[PBEsol] Au4InSn (space group R3): formation energy per atom = -0.1 eV/atom
[PBEsol] cesium oxide (CsO) (space group P-62m, #189): εs = 12
[PBE] Ge2CO6 (space group C2), +1.6% biaxial strain in the (001) plane, other dimensions held: calculated Eg^dir = 3.736 eV
[revTPSS] manganese ruthenium platinum nitride (Mn6RuPtN2) (space group P4/mmm, #123) (remark: doubtful): net spin moment = 1.2 μB/atom
[PBE+D3(BJ)] NbReS2Se2 (space group P3m1, #156): ρ_calc = 7.337 g/cm^3, mean nearest-neighbour distance = 2.465 angstrom, cell parameter a = 3.316 angstrom, c lattice constant = 11.91 angstrom, mean distance between the niobium site and the 6 closest atoms = 2.517 angstrom
[PBEsol] CsCdP3O6 (space group R3): wavenumber of the lowest-lying optical phonon at the Brillouin zone centre (negative if imaginary) = 64.55 cm^-1, ε∞ (isotropic average) = 3.462, n∞ (orientational average) = 1.861, double refraction (ne − no) = -0.009
[r²SCAN] altaite (PbTe): volume = 35 Å³ per atom [measured: volume = 33.61 Å³/atom (298 K, diffraction)]
[PET-OMAD-S (machine-learned potential)] Hf3Nb5C2N6 (space group Amm2), +2% biaxial strain in the (001) plane: E(ε) − E(0) = 14.35 meV atom⁻¹, average of the two in-plane principal stresses (tension taken as positive) = 10.07 GPa
[vdW-DF-cx] hafnium tin oxide (HfSnO4) (space group R-3m, #166), 2.5 GPa: volume = 11 Å³ per atom
[LDA] Pt2Si (space group P63/mmc): volume = 14 Å³ per atom [measured: Pt2Si (I4/mmm): volume = 15.49 Å³/atom (diffraction)]
[PBEsol] HfZrTi2Si2Ge2 (space group Pm, #6), -3% biaxial strain in (100), no Poisson relaxation: calculated VBM–CBM gap = 0.0 eV
[PBEsol] calcium cobalt nickel antimonide (CaCoNiSb2) (space group I-4m2, #119): ρ_calc = 6.781 g/cm^3, mean nearest-neighbour distance = 2.644 angstrom, cell parameter a = 4.280 angstrom, c lattice constant = 10.73 angstrom, mean distance between the antimony site and the 4 closest atoms = 2.465 angstrom
[PBE] ordered GaAs0.8Sb0.2 (space group R3m, #160), -3% biaxial strain in (10-10), no Poisson relaxation: mean nearest-neighbour distance = 2.448 angstrom, min. As–1NN distance = 2.421 angstrom, d_max from As to its first coordination shell = 2.485 angstrom
[PBE+D4] K2CaC2O6 (space group R-3m), -1.5% biaxial strain in the (0001) plane: CBM effective mass = 0.88 m₀
[PBE+D3(BJ)] Sn3N4 (space group P31c): CBM effective mass = 0.12 m₀
[PBE] lead niobium zirconium oxide (Pb2NbZrO6) (space group P4/mmm, #123): volume = 14 Å³ per atom
[PBEsol] B20 CoSi, -1.5% (001) biaxial strain: wavenumber of the lowest-lying optical phonon at the Brillouin zone centre (negative if imaginary) = 206.5 cm^-1
[LDA] MnSiSb2 (space group P3m1, #156), -1.5% (0001) biaxial strain: lattice strain perpendicular to the (0001) planes = 0.933 %
[HSEsol] W2PtSe2Te4 (space group P3m1), on the lattice of Cr2PtSe2Te4: calculated VBM–CBM gap = 0.0 eV
[PET-OMat-S (machine-learned potential)] titanium niobium carbide (Ti3Nb3C4) (space group P-3m1, #164), 5 GPa: volume = 13 Å³ per atom
[rigid-ion Morse (force field)] barium strontium titanium oxide (Ba2SrTi3O9) (space group Cmmm, #65), 8 GPa: volume = 12 Å³ per atom
[SevenNet-l3i5 (machine-learned potential)] Mg6SeSTe4 (space group P3): bulk modulus = 35 GPa
[SevenNet-0 (machine-learned potential)] ordered Ge0.5Sn0.5O2 (space group P21/m, #11): formation energy per atom = -1.6 eV/atom
[PW91] Y-Ag compound YAg (space group Cmcm, #63), lattice fixed to that of CaAg: electronic density of states near the Fermi level (within about 0.2 eV) = 1.123 states/eV per atom, mean magnitude of the group velocity on the Fermi surface = 3.049 10⁵ m/s
[optB86b-vdW] scandium aluminum nitride (Sc2AlN3) (space group P-3m1, #164): bulk modulus = 221 GPa
[HSE06@PBE] chalcopyrite ZnGeP2 (space group I-42d, #122): calculated Eg^dir = 2.031 eV [measured: smallest direct gap = 2.39 eV (300 K, reflectance spectra)]
[PBEsol] tantalum molybdenum nitride (TaMoN2) (space group P3m1, #156): electronic density of states near the Fermi level (within about 0.2 eV) = 0.592 states/eV per atom
[PBE] ordered Hf0.5Zr0.5O2 (space group P-4m2, #115): εs = 138 [measured: Hf0.5Zr0.5O2 (alloy, Pca21): static permittivity = 36 (10 nm film, 1 kHz, zero bias, oxygen-rich (10 s ozone dose), ferroelectric, small-signal capacitance)]
[PBEsol] ordered In0.5Al1.5O3 (space group Cm, #8), lattice fixed to that of InGa3O6: directionally averaged hole effective mass (harmonic mean) = 5.697 m₀
[PBE] sodium silver scandium telluride (NaAgSc2Te4) (space group P4/mmm, #123): bulk modulus = 51 GPa
[PBE+D4] Cd5ZnS3Se3 (space group P3m1), -0.5% biaxial strain in the (0001) plane: volume = 26 Å³ per atom
[SevenNet-l3i5 (machine-learned potential)] aluminum nitride (AlN) (space group Fm-3m, #225): longitudinal sound velocity vl (polycrystalline) = 11.14 km s⁻¹, transverse acoustic velocity vT in polycrystalline form = 6.587 km s⁻¹, elastic-constant Debye temperature TD = 1069 K [measured: AlN (P63mc): longitudinal speed of sound = 10.45 km/s (ceramic, sintered, 1-2% porosity, typical value), transverse speed of sound = 6.27 km/s (typical polycrystalline ceramic, density 3.23 g/cm3), Debye temperature = 988 K (300 K)]